DFT results

Compound, Symmetry, Case, experimental value, Theory, Remark, Result
V3Cr, Fm-3m, -, -, DFT (r2SCAN), -, D_calc 6.707 g/cc; mean nearest-neighbor separation 2.544 Å; unit-cell parameter a 5.876 Å; mean V–neighbor distance (8 nearest neighbors) 2.544 Å; mean Cr–neighbor distance (8 nearest neighbors) 2.544 Å
Si3Ge7, R3m, -2% (0001) biaxial strain, -, AM05, -, strain energy per atom 10.52 meV per atom; avg. in-plane stress (+ = tension) -3.918 GPa
TaMo8, I4/mmm, under +1.5% shear between [001] and [100], -, MACE-MPA-0 (machine-learned potential), -, strain energy per atom 0.939 meV per atom; shear stress τ 1.261 GPa
BaAl2Si2, P-3m1, -, "BaAl2Si2 (Pnma): volume = 23.16 Å³/atom (298 K, diffraction)", DFT (r2SCAN), -, atomic volume 24.3 Å^3/atom
YZn2Ge, P4/mmm, -, -, DFT (PBEsol), -, Debye temperature (elastic) 355.2 K
Sn3SeS5, P3m1, +1.5% biaxial strain in the (0001) plane, -, vdW-DF-cx, -, calculated smallest valence-to-conduction band gap at the same k-point 1.190 eV
AgAuAs2O4, Pm, -, -, hybrid DFT (HSE06), -, formation energy per atom -0.65 eV/atom
MgCu2GeTe4, I-42m, -, -, DFT (r2SCAN), -, unit-cell parameter a 6.168 Å; unit cell dimension c 11.96 Å; D_calc 5.359 g/cc; mean nearest-neighbor separation 2.611 Å; shortest Te nearest-neighbour distance 2.573 Å; d_max from Te to its first coordination shell 2.808 Å
Ni2AuCu, Cmmm, -, -, LDA+SOC, -, net magnetic moment μ 0.10 μB/atom
YGa4AlN6, P3m1, -, -, DFT (r2SCAN), -, atomic volume 12.2 Å^3/atom
β′-MoO3, P2_1/c, under +2.25% shear between [010] and [001], unstrained MoO3 (Pnma): electronic permittivity = 5.31, DFT (r2SCAN), doubtful: the cell may not be fully relaxed, lowest zone-centre optic mode frequency (negative when imaginary) 36.91 cm-1; mean electronic dielectric constant ε_∞ 5.479
wurtzite CdSe, P63mc, -, "band gap = 1.74 eV (α, 298 K)", WC, -, calculated smallest valence-to-conduction band gap at the same k-point 0.639 eV
Ta3Ru4Cu, Pmmm, +4.5% uniaxial deformation along [001], -, DFT (r2SCAN), -, atomic volume 15.3 Å^3/atom
HgZnSeTe, R3m, -, -, Stillinger-Weber (force field), -, lowest zone-centre optic mode frequency (negative when imaginary) 57.67 cm-1
Ga5PBi2Sb2, R3m, -, -, PET-OMAD-S (machine-learned potential), -, bulk modulus K 48 GPa
CaLaNi, I4mm, -, -, DFT (PBEsol), -, lowest zone-centre optic mode frequency (negative when imaginary) 74.05 cm-1; basal-plane resistivity due to electron-phonon scattering at 300 K 64.55 μΩ cm; ρ_ph(300 K) along c 108.5 μΩ cm; electron-phonon coupling strength λ 0.663; 300 K electron mean free path 2.172 nm
MoP, P-6m2, +1.5% (0001) biaxial strain, -, hybrid DFT (HSE06), -, electronic density of states near the Fermi level (within about 0.2 eV) 0.316 states/eV per atom; average electron speed at the Fermi level 7.339 10⁵ m/s; strain energy per atom 8.749 meV per atom; avg. in-plane stress (+ = tension) 6.368 GPa
GaAl3B2Sb6, P3m1, -, -, PET-OMAD-S (machine-learned potential), without LO-TO splitting, highest Γ-point phonon frequency 561 cm-1
CsLaTe2O8, P-3m1, -, -, BEEF-vdW, -, polycrystalline shear modulus in the Voigt-Reuss-Hill approximation 10.19 GPa; VRH Young's modulus 25.47 GPa; elastic stiffness c11 43.38 GPa; elastic stiffness c12 24.40 GPa; elastic stiffness c13 7.70 GPa
SrAu2MgSn, I-4m2, -, -, DFT (PBEsol), -, electron-phonon resistivity at 300 K 23.8 μΩ cm
Si3Sn, Pm-3m, -, -, TPSS, -, atomic volume 17.9 Å^3/atom
Hf2SiGe, Amm2, on the lattice of Ti2SiGe, -, DFT (r2SCAN), doubtful, average electron speed at the Fermi level 5.519 10⁵ m/s
InS, Pnnm, -1.5% biaxial strain in the (010) plane, -, DFT (PBEsol), doubtful: it relaxed to a cell whose proportions differ from the given one's by over 8%, lowest zone-centre optic mode frequency (negative when imaginary) 41.03 cm-1; mean electronic dielectric constant ε_∞ 10.99; long-wavelength index of refraction (isotropic average) 3.315
RbF2, I4/mmm, on the lattice of CsF2, -, DFT (PBEsol), -, electronic density of states near the Fermi level (within about 0.2 eV) 1.082 states/eV per atom; average electron speed at the Fermi level 1.888 10⁵ m/s
Cd3HgSSeTe2, Amm2, -, -, Stillinger-Weber (force field), -, bulk modulus K 48 GPa
MgSbSe2I, C2/m, -, -, PET-OMat-S (machine-learned potential), -, formation energy per atom -0.73 eV/atom
RbNaCdSnCl6, R3, -, -, vdW-DF3-opt2, -, orientationally averaged effective hole mass (harmonic average) 1.202 m₀
BaMg2As2O8, R-3, under an applied pressure of 3 GPa, -, hybrid DFT (HSE06), -, calculated energy band gap 5.75 eV
Pb4CdSTe4, R-3m, +2% uniaxial deformation along [1-100], -, DFT (LDA), -, "strain energy per atom 1.958 meV per atom; σ (uniaxial, tension positive) 1.059 GPa"
8H-SiC, P6_3mc, "+3% [1-100] uniaxial strain, lateral dimensions fixed", -, GFN1-xTB (tight binding), -, "strain energy per atom 12.17 meV per atom; σ (uniaxial, tension positive) 11.29 GPa"
WRhPtNi, I-4m2, -, -, DFT (PBEsol), -, electronic density of states near the Fermi level (within about 0.2 eV) 0.638 states/eV per atom; average electron speed at the Fermi level 4.031 10⁵ m/s; polycrystalline shear modulus in the Voigt-Reuss-Hill approximation 141.1 GPa; VRH Young's modulus 367.2 GPa; elastic stiffness c11 418.8 GPa; elastic stiffness c12 256.6 GPa
Ni2Cu2InSn, I4mm, -, -, DFT (PBEsol), -, formation energy per atom -0.08 eV/atom